Calculated properties

* zinc-blende BP (#216): PBEsol hole mass (harmonic mean over directions) 0.279 m_e, shear modulus (Hill average) 163.3 GPa, Young's modulus (Hill average) 370.7 GPa, elastic constant C11 346.3 GPa, elastic constant C12 80.87 GPa; vs expt.: shear modulus 136 GPa, Young's modulus 362 GPa (polycrystal, nanoindentation), C11 315 GPa (293 K), C12 100 GPa (293 K)